1T-Gd2CCl2 (P-3m1): calculated and measured properties

Lattice constant a: expt.: 3.763 Å (diffraction) | calculated: rVV10 3.781 Å
Volume: expt.: 23.20 Å³/atom (diffraction) | calculated: rVV10 22.75 Å³/atom; SevenNet-l3i5+D3(BJ) (machine-learned potential) 22.14 Å³/atom; PET-OMat-S+D3(BJ) (machine-learned potential) 21.99 Å³/atom; r2SCAN+rVV10 22.45 Å³/atom; HSE06+D3(BJ) 21.69 Å³/atom; r2SCAN+D3(BJ) 22.33 Å³/atom; LDA+U 21.4 Å³/atom
Lattice constant c: expt.: 9.459 Å (diffraction) | calculated: rVV10 9.188 Å
Band gap: expt.: 0.39 eV (layered trigonal MXene-type, powder, UV-vis-NIR diffuse reflectance) | calculated: HISS 1.30 eV; r2SCAN+SOC 0.67 eV; LDA+U 0.29 eV; TASK 1.01 eV; r2SCAN+rVV10 1.00 eV; r2SCAN+D3(BJ) 0.63 eV; DFT-HSE06 1.45 eV; DFT (LDA) 0.43 eV; HSE06+D3(BJ) 1.00 eV; rVV10 0.42 eV